With r2SCAN, we obtain for the Mo-Ru compound MoRu7 (Fmm2, No. 42) an average volume per atom of 13.7 Å³ per atom.

With SCAN, we obtain for wurtzite CdS (P63mc) an average volume per atom of 25.1 Å³ per atom. When CdS (P63mc) is measured, the volume is 25.12 Å³/atom (diffraction).

With PBEsol, we obtain for the indium aluminum nitride In2AlN3 (I-4m2, No. 119) (+0.75% equibiaxial strain in (001)) an average volume per atom of 13.6 Å³ per atom.

With rev-vdW-DF2, we obtain for Pt2Si3 (P63/mmc) an average volume per atom of 16.2 Å³ per atom.

With SG4, we obtain for the Nb-Ti-Pt compound Nb6TiPt (Pm-3, No. 200) an average volume per atom of 17.2 Å³ per atom.

Calculations on Ga8TeSe7 (P3m1) (-1.5% uniaxial strain along [11-20]) with rVV10 yield an average volume per atom of 26.2 Å³ per atom.

Calculations on the Pd-Cu compound PdCu (R-3m, No. 166) with r2SCAN yield an average volume per atom of 13.4 Å³ per atom. When PdCu (Pm-3m) is measured, the volume is 13.34 Å³/atom (diffraction).

With HSE06+D3(BJ), we obtain for HfSnS2Se2 (Cm, No. 8) an average volume per atom of 23.2 Å³ per atom.

Calculations on the Nb-Pb compound Nb2Pb (I4/mmm, No. 139) with PBEsol yield an average volume per atom of 19.4 Å³ per atom.

With HSE06, we obtain for the yttrium scandium nitride Y2ScN3 (Immm, No. 71) an average volume per atom of 13.5 Å³ per atom.

With PET-OMAD-S (machine-learned potential), we obtain for Co3PtSi8 (Pm-3m) an average volume per atom of 13.3 Å³ per atom.

Calculations on TiAs2O6Br2 (P-3, No. 147) with rVV10 yield an average volume per atom of 17.1 Å³ per atom.

With r2SCAN, we obtain for AgCuZnSiSe4 (I-4, No. 82) (-1% equibiaxial strain in (100)) an average volume per atom of 22.4 Å³ per atom.

With r2SCAN+D3(BJ), we obtain for LaH2Br (R-3m, No. 166) an average volume per atom of 18.6 Å³ per atom.

Calculations on NiAs-type IrSn (P63/mmc) with SOGGA yield an average volume per atom of 19.0 Å³ per atom. Measurements on IrSn (P63/mmc) find a volume of 19.05 Å³/atom (diffraction).

With r2SCAN+D4, we obtain for Ba3SiO5 (P-43m, No. 215) an average volume per atom of 18.2 Å³ per atom. In the lab, Ba3SiO5 (I4/mcm) shows a volume of 16.62 Å³/atom (diffraction).